Computed values

compound; space group; case; method; result; measured
TaMo3W2Al2; I4mm, #107; -; HSE; E_form 0.00 eV atom⁻¹; -
MgZnHfO4; Cm; -; r²SCAN; mean atomic volume 12.8 Å3/atom; -
CrRh2; P6_3/mmc, #194; (0001)-oriented surface, 19.1 Å thick layer; r2SCAN+rVV10; E_surf 1.88 J m⁻²; -
MgTi2Mo; P4/mmm; (110) surface, 11.4 Å film; r²SCAN; "average nearest-neighbor distance ⟨dNN⟩ 2.692 Å; distance between the top and bottom atomic planes of the slab 9.243 Å; smallest interatomic separation 2.557 Å"; -
SrV3O8; C2/m; -; PBEsol+DMFT; "maximum long-time d-shell magnetic moment in the paramagnetic phase 0.940 Bohr magnetons; highest instantaneous on-site magnetic moment of the d electrons 1.530 Bohr magnetons"; -
MgO2; Pa-3; (110) surface, 3.4 Å film; mBEEF; calculated smallest direct gap 3.804 eV; MgO2 (Pa-3): optical gap = 4.41 eV (nanostructure, UV-Vis absorption)
HfTi2Sb; -; (001) film, about 8 Å thick (on the ordered crystal's own axes), with Nb for the outermost Ti; GGA-PBEsol; work function 4.29 eV; -
ScRhCoSi2; I-4m2, #119; neutral rhodium-on-cobalt antisite defect, 25-atom supercell; r²SCAN; "average outward displacement of the defect's nearest neighbors 0.063 Å; maximum host-atom displacement Δr_max 0.070 Å"; -